Computed values

With DFT (PBE), we obtain for AgInCr2O8 (silver indium chromium oxide) (space group No. 82) (remark: doubtful) a mass density of 5.276 g/cm³, an average nearest-neighbor distance of 1.789 Å, a lattice parameter along the a axis of 4.960 Å, a unit-cell edge length c of 11.63 Å and a ⟨d⟩ from the Cr site to its 4 NNs of 1.676 Å.
With HSE06@PBE, we obtain for InAl5Sb6 (indium aluminum antimonide) (space group No. 21) (+3.6% uniaxial strain along [100]) a theoretical direct gap Eg,dir of 1.576 eV.
With r2SCAN meta-GGA, we obtain for RuNi2Si6 (ruthenium nickel silicide) (space group No. 164) (+4.5% shear strain between [11-20] and [1-100]) a density of states N(E) averaged over approximately EF ± 0.2 eV of 0.243 states/eV per atom, an E_strain of 5.031 meV atom⁻¹ and a τ_shear of 2.645 GPa.
Calculations on K4AlTaCl12 (space group R-3m) (+0.8% biaxial strain in the (10-10) plane) with MACE-MPA-0 (machine-learned potential) (remark: doubtful: it relaxed to a cell whose proportions differ from the given one's by over 8%) yield an E_strain of 0.166 meV atom⁻¹ and a half-trace of the in-plane stress tensor (compression negative) of 0.104 GPa.
Calculations on Li2CoNiO4 (space group I-4m2) with DFT (PBE) (remark: doubtful: it includes the strain energy of another functional's geometry) yield a heat of formation of -1.28 eV atom⁻¹.
Calculations on a two-dimensional structure of ZrSnSe2Te2 (-1.5% biaxial strain in its plane) with DFT (PBE) yield a density of states N(E) averaged over approximately EF ± 0.2 eV of 0.277 states/eV per atom, an E_strain of 4.159 meV atom⁻¹ and a mean normal membrane stress (tension positive) of -0.988 N/m.
With CHGNet 0.3.0 (machine-learned potential), we obtain for Pb3Si3WO12 (space group No. 146) (remark: without LO-TO splitting) a highest-frequency Γ mode without LO–TO splitting of 907 cm^-1.
Calculations on a two-dimensional structure of NaF2 (sodium fluoride) with r2SCAN meta-GGA yield a density of states N(E) averaged over approximately EF ± 0.4 eV of 0.204 states/eV per atom.
With r2SCAN meta-GGA, we obtain for In2PAs (space group No. 115) a V/N of 27.1 Å^3/atom.
Calculations on HfTiTaN3 (hafnium titanium tantalum nitride) (space group No. 156) with DFT (PBE) yield a V/N of 10.7 Å^3/atom.
With DFT-LDA, we obtain for Cr2OSe (space group No. 115) (spins ferromagnetic) (remark: doubtful) a density of states N(E) averaged over approximately EF ± 0.4 eV of 0.740 states/eV per atom.
Calculations on Ni4GeSi3 (space group No. 146) with SevenNet-l3i5 (machine-learned potential) yield a bulk elastic modulus of 163 GPa.
Measurements on GaS (3-layer polytype, R-3m) find a band gap of 2.55 eV (film, room-temperature photoluminescence). Calculations on GaS (space group R-3m) with GW (G0W0@PBE) yield a theoretical direct gap Eg,dir of 2.503 eV.
In experiments on Sb (R-3m) at ambient pressure, the highest zone-centre phonon is 155.8 cm⁻¹ (single crystal, 7 K, femtosecond pump-probe reflectivity). Calculations on rhombohedral antimony (space group No. 166) (at 4 GPa) with DFT (PBE) (remark: without LO-TO splitting) yield a highest-frequency Γ mode without LO–TO splitting of 133 cm^-1.
Calculations on lithium bismuthate (space group No. 148) with DFT (PBE) (remark: doubtful) yield a low-frequency dielectric constant of 15.1.
With r²SCAN+D3(BJ), we obtain for silver indium selenide (space group No. 141) a density of states N(E) averaged over approximately EF ± 0.2 eV of 0.223 states/eV per atom.